Calculated properties

crystal, symmetry, system, method, remark, result, experiment
NbRhCoCu, F-43m, -, r2SCAN-L, -, volume per atom 13.5 Å3/atom, -
SnSiO4, F-43m, -, r2SCAN meta-GGA, -, volume per atom 22.3 Å3/atom, -
Cd8S5Se2Te, P3m1, -, PET-OMat-S (machine-learned potential), -, lowest q = 0 optical phonon frequency ν_opt (minus sign if imaginary) 14.05 cm-1, -
V2N, P42/mnm, -, HSE06 hybrid DFT, -, computed band-gap energy 0.00 eV, -
romarchite (SnO), -, "+2.4% uniaxial strain along [110], other dimensions held", r2SCAN+D3(BJ), -, computed band-gap energy 0.33 eV, unstrained SnO (P4/nmm): band gap 0.7 eV
6H-ZnS, -, +1% biaxial strain in the (10-10) plane, HSE06 hybrid DFT, -, computed band-gap energy 3.21 eV, "unstrained ZnS (6H, P63mc): band gap 3.84 eV"
Rh6CuNiAl4, I4/mmm, -1.2% biaxial strain in the (001) plane, PET-OMat-S (machine-learned potential), -, volume per atom 13.2 Å3/atom, -
CuAgMgSiSe2Te2, C2, -, HSE06 hybrid DFT, -, volume per atom 26.5 Å3/atom, -
B2 AgSc, Pm-3m, +1% biaxial strain in the (001) plane, DFT (PBEsol), -, computed band-gap energy 0.00 eV, -
C16H10HgN4S4, C2, -1.6% biaxial strain in the (001) plane, HSE06+D3, -, unit-cell edge length a 22.85 angstrom; b 4.999 angstrom; c-axis length 8.118 angstrom; ρ 2.217 g/cm3; mean NN distance 1.258 angstrom; d_min(S–first shell) 1.631 angstrom, "C16H10HgN4S4 (C2): a = 23.066, b = 5.003, c = 8.022 Å (single crystal, 105 K, single-crystal diffraction, on the paper's own axes)"
zinc blende MgTe, -, -, GLLB-SC, doubtful, effective mass of electrons 0.21 mₑ, -
MgZn4O5, Immm, "+2% biaxial strain in the (001) plane, other dimensions held", HSE06 hybrid DFT, -, computed band-gap energy 2.84 eV, "Mg0.2Zn0.8O (wurtzite, P63mc): band gap 3.58 eV (film, 300 K, UV-Vis transmittance and reflectance)"
In2Ga3As5, Cm, -, r2SCAN meta-GGA, -, formation enthalpy -0.41 eV atom⁻¹, -
HfIr3, Pm-3m, -, HSE06 hybrid DFT, -, elastic stiffness constant C44 241.2 GPa; isotropic Poisson ratio (VRH) 0.241; longitudinal acoustic velocity (polycrystalline average) 5.234 km s⁻¹; S-wave velocity of the polycrystalline material 3.057 km s⁻¹; elastic Debye temperature θ_D 407.6 K, -
Pb2ZnSnTe4, P4/mmm, at 1.5 GPa, DFT (PBEsol), -, density of electronic states g(E) within roughly 0.2 eV on either side of the Fermi level 0.226 states/eV per atom, -
BaAg2GeS3Se, P21, -2% biaxial strain in the (100) plane, r2SCAN meta-GGA, -, computed smallest direct gap 0.961 eV, -